Calculated properties

At the DFT-PBEsol level, KHfPBr2 [P-6m2] (remark: without LO-TO splitting) shows a highest Γ-point phonon frequency of 323 cm⁻¹.

At the DFT-r2SCAN level, orthorhombic ordered Ge0.875Si0.125 [Amm2, no. 38] (remark: without LO-TO splitting) shows a highest Γ-point phonon frequency of 395 cm⁻¹.

According to DFT-PBEsol, rutile NiF2 [P42/mnm] (remark: without LO-TO splitting) has a highest Γ-point phonon frequency of 494 cm⁻¹.

According to PET-OMat-S (machine-learned potential), SnSi3 [R3m] (remark: without LO-TO splitting) has a highest Γ-point phonon frequency of 457 cm⁻¹.

At the DFT (LDA) level, tetragonal ordered Sc0.5In0.5N [P4/mmm, no. 123] (remark: without LO-TO splitting) shows a highest Γ-point phonon frequency of 520 cm⁻¹.

According to SevenNet-l3i5+D3(BJ) (machine-learned potential), Zn3AlGaO6 [R3m] (remark: without LO-TO splitting) has a highest Γ-point phonon frequency of 656 cm⁻¹.

According to DFT-PBEsol, CuAlCl4 [P-42c] (+1.5% shear strain between [001] and [110]) (remark: without LO-TO splitting) has a highest Γ-point phonon frequency of 500 cm⁻¹.

At the PET-OMAD-S (machine-learned potential) level, Zn7HgSe6Te2 [Amm2] (remark: without LO-TO splitting) shows a highest Γ-point phonon frequency of 224 cm⁻¹.

According to DFT-PBE, a sheet of PbSe (on the lattice of SnSe) (remark: doubtful: a control may not isolate what it is meant to, or may not be quite as described; without LO-TO splitting) has a highest Γ-point phonon frequency of 161 cm⁻¹.

Experiment gives unstrained Sb2Te3 (rhombohedral, R-3m) a highest zone-centre phonon of 165 cm⁻¹ (Raman spectroscopy). According to PET-MAD-S 1.6+D3(BJ) (machine-learned potential), Sb2Te3 [R-3m] (+1.5% biaxial strain in the (0001) plane) (remark: without LO-TO splitting) has a highest Γ-point phonon frequency of 174 cm⁻¹.

Experiment gives Ge0.25Si0.75 (diamond-type random alloy, Fd-3m) a highest zone-centre phonon of 502 cm⁻¹ (film, 300 K, Raman scattering). According to MACE-MPA-0 (machine-learned potential), tetragonal ordered Ge0.25Si0.75 [P-4m2, no. 115] (under biaxial strain of +3% in the (100) plane) (remark: without LO-TO splitting) has a highest Γ-point phonon frequency of 381 cm⁻¹.

Experiment gives Si (Fd-3m) at ambient pressure a highest zone-centre phonon of 520 cm⁻¹ (Raman scattering). At the SCC-DFTB (tight binding) level, R8 Si (at 7.5 GPa) (remark: without LO-TO splitting) shows a highest Γ-point phonon frequency of 514 cm⁻¹.